DFT results

Formula, Symmetry, Theory, Atomic volume [Å³/atom], lab value
orthorhombic Y(CN2)F, Cmcm, r²SCAN, 11.8, -
orthorhombic MgAgCd2, Pmmn, r²SCAN, 19.4, -
CdO, I4/m, r²SCAN, 19.3, CdO (Fm-3m): volume 12.95 Å³/atom (diffraction)
V6IrSb, Pm-3, r²SCAN, 14.2, -
Ti8CN2, C2/m, r²SCAN, 13.6, -
hexagonal SrO (strontium oxide), P63/mmc, r²SCAN, 20.3, SrO (Fm-3m): volume 17.18 Å³/atom (diffraction)
rhombohedral IrPd3As8, R-3, r²SCAN, 18.1, -
triclinic Co19Ge12, P1, r²SCAN, 12.3, -
Cu2Zn(PO4)(OH)3·2H2O, P21/c, r²SCAN, 9.1, "volume 9.18 Å³/atom (296 K, diffraction)"
monoclinic K4CuAgAs2, C2/m, r2SCAN+rVV10, 28.0, -
monoclinic La6YAl2, C2/m, r²SCAN, 33.0, -
monoclinic Ir2Zn5, C2/c, r²SCAN, 14.0, -
tetragonal ordered KI0.2Br0.8, I4/mmm, r2SCAN+rVV10, 36.7, -
monoclinic CuHgPO4, C2/m, r²SCAN, 13.8, -
Ba2InSe4, P21/m, r2SCAN+rVV10, 31.1, -
orthorhombic TlMoO2(PO4), Fddd, r²SCAN, 15.0, volume 14.89 Å³/atom (diffraction)
tetragonal Pt9Si2Sb, P4/mmm, r²SCAN, 15.3, -
La2MgFeO6, C2/m, r2SCAN+U, 12.0, -
cubic CuHf2S4, Fd-3m, r²SCAN, 19.6, -
monoclinic PtO2(O2), C2/m, r2SCAN+rVV10, 13.1, -
Rh2In2Ga, Immm, r²SCAN, 17.6, -
rhombohedral Na3Li3CdI8, R-3m, r2SCAN+rVV10, 31.2, -
tetragonal LaNbSi, I4/mmm, r²SCAN, 23.2, -
monoclinic Sr8MgZn2, C2/m, r²SCAN, 43.4, -